{"compound": "monoclinic aluminum orthoniobate", "method": "DFT (LDA)", "harmonic mean of the directional hole effective masses [m0]": 2.683}
{"compound": "RuSc5N6", "space_group": "P-3m1", "method": "PET-OMat-S (machine-learned potential)", "bulk modulus K [GPa]": 208}
{"compound": "YAl3O6", "space_group": "C2/m", "method": "HSE06@PBE", "calculated E_gap [eV]": 6.09}
{"compound": "Bi3ZnN", "space_group": "Pm-3m", "system": "on the lattice of Ir3ZnN", "method": "DFT (r2SCAN)", "remark": "doubtful", "N(E) within ~0.2 eV of EF [states/eV per atom]": 0.523}
{"compound": "ZnMg3O4", "space_group": "P4/mmm", "method": "WC", "calculated minimum direct band gap [eV]": 3.521}
{"compound": "zincblende indium monoarsenide", "method": "DFT-PBEsol", "cell volume per atom [Å³ per atom]": 28.2, "measured": "volume 27.79 Å³/atom (diffraction)"}
{"compound": "Ni7CoSi4", "space_group": "P-3m1", "system": "under an applied pressure of 5 GPa", "method": "DFT-PBE", "a-axis length [angstrom]": 3.877, "unit-cell parameter c [angstrom]": 9.876, "theoretical density [g cm⁻³]": 7.520, "mean nearest-neighbour distance [angstrom]": 2.316, "average distance from the Co site to its 14 nearest neighbors [angstrom]": 2.539}
{"compound": "ScHf3Al12", "space_group": "P4mm", "system": "-3% uniaxial strain along [001], other dimensions held", "method": "DFT-PBEsol", "N(E) within ~0.4 eV of EF [states/eV per atom]": 0.295}
{"compound": "3R-tungsten(IV) sulfide", "space_group": "R3m", "method": "DFT (LDA)", "elastic stiffness constant C33 [GPa]": 66.35, "elastic stiffness constant C44 [GPa]": 28.37, "isotropic Poisson ratio (VRH)": 0.201}
{"compound": "SnSiO4", "space_group": "Cmmm", "method": "DFT-PBEsol", "theoretical density [g cm⁻³]": 5.862, "mean nearest-neighbour distance [angstrom]": 1.839, "a-axis length [angstrom]": 6.276, "lattice parameter b [angstrom]": 6.437, "unit-cell parameter c [angstrom]": 2.956, "average distance from the Si site to its 6 nearest neighbors [angstrom]": 1.831}
{"compound": "AlB3N4", "space_group": "R3m", "method": "DFT-PBE", "remark": "doubtful", "harmonic mean of the directional hole effective masses [m0]": 0.907}
{"compound": "ZrHfGe2O8", "space_group": "Cm", "method": "RPBE", "average electron effective mass [m0]": 0.59}
{"compound": "SnZrS4", "system": "atomically thin sheet", "method": "DFT (LDA)", "mean in-plane stiffness (2D Young's modulus) [N/m]": 59.64}
{"compound": "VNbC2", "space_group": "Fd-3m", "method": "DFT (r2SCAN)", "ΔHf [eV/atom]": -0.60}
{"compound": "ZnMnTe2", "space_group": "P-3m1", "method": "DFT-PBEsol", "cell volume per atom [Å³ per atom]": 22.6}
{"compound": "ZnHg4SeTe4", "space_group": "I-4", "method": "Stillinger-Weber (force field)", "remark": "without LO-TO splitting", "ω_max(Γ) [1/cm]": 252}
{"compound": "Mo4SSe6Te", "space_group": "Pm", "system": "uniaxially strained by +1.5% along [010]", "method": "PBE+D3(BJ)", "cell volume per atom [Å³ per atom]": 20.2}
{"compound": "PtMn", "space_group": "P4/mmm", "system": "+1.5% shear strain between [100] and [001]", "method": "DFT-PBE", "N(E) within ~0.4 eV of EF [states/eV per atom]": 0.546, "largest atomic spin magnetic moment [Bohr magnetons]": 3.520, "energy difference ΔE with respect to the unstrained lattice [meV atom⁻¹]": 1.189, "shear stress [GPa]": 1.753, "measured": "unstrained PtMn (P4/mmm): ordered moment 4.3 μB (for Mn, atomically ordered)"}
{"compound": "Sc4YN5", "space_group": "R-3m", "method": "PET-MAD-S 1.6 (machine-learned potential)", "remark": "without LO-TO splitting", "ω_max(Γ) [1/cm]": 646}
{"compound": "Mg6S4TeSe", "space_group": "P3", "system": "ε_biax = -2.4% in the (0001) plane", "method": "DFT-PBEsol", "cell volume per atom [Å³ per atom]": 24.0}
{"compound": "SnVSe4", "space_group": "P2/m", "method": "HSEsol", "magnetic moment [μB/atom]": 0.00}
{"compound": "strontiofluorite (strontium difluoride)", "method": "GW (G0W0 from LDA)", "calculated minimum direct band gap [eV]": 10.41}
{"compound": "CuGaS2", "space_group": "P4/mmm", "system": "-0.8% uniaxial strain along [001]", "method": "DFT (LDA)", "calculated E_gap [eV]": 0.00, "measured": "unstrained CuGaS2 (chalcopyrite, I-42d): band gap 2.4 eV (direct)"}
{"compound": "Sr6CN2S", "space_group": "P4/mmm", "method": "DFT-PBE", "lowest zone-centre optic mode frequency (negative when imaginary) [1/cm]": -159.3}
{"compound": "rocksalt scandium monoantimonide", "method": "DFT-PBEsol", "cell volume per atom [Å³ per atom]": 24.6, "measured": "volume 25.05 Å³/atom (diffraction)"}
{"compound": "BaSrNb2O6", "space_group": "P4/mmm", "method": "MACE-MPA-0 (machine-learned potential)", "bulk modulus K [GPa]": 163}
{"compound": "AlGaIn2Sb4", "space_group": "P3m1", "method": "MS2", "calculated E_gap [eV]": 0.00}
{"compound": "Zn2Na2O3", "space_group": "P2_1/c", "system": "(100) biaxial strain, ε∥ = -3.6%, ε⊥ = 0", "method": "DFT (r2SCAN)", "harmonic mean of the directional hole effective masses [m0]": 0.823}
{"compound": "MoWN2", "space_group": "P6_3/mmc", "method": "DFT (r2SCAN)", "N(E) within ~0.2 eV of EF [states/eV per atom]": 0.327}
{"compound": "Zn2AgMn3", "space_group": "Cmmm", "method": "MACE-MPA-0 (machine-learned potential)", "modulus of rigidity (Hill average) [GPa]": 47.31, "Hill-averaged Young's modulus [GPa]": 121.9, "isotropic Poisson ratio (VRH)": 0.289, "polycrystalline longitudinal elastic wave velocity vl [km s⁻¹]": 4.587, "transverse sound velocity vt of the polycrystalline aggregate [km s⁻¹]": 2.500, "Debye temperature from elastic constants [K]": 338.5}
{"compound": "cesium trichlorocobaltate(II)", "space_group": "R-3m", "method": "DFT-PBEsol", "remark": "not the ground state", "ΔHf [eV/atom]": -1.20}
{"compound": "HgCd4S5", "space_group": "Imm2", "method": "r2SCAN+rVV10", "ΔHf [eV/atom]": -0.72}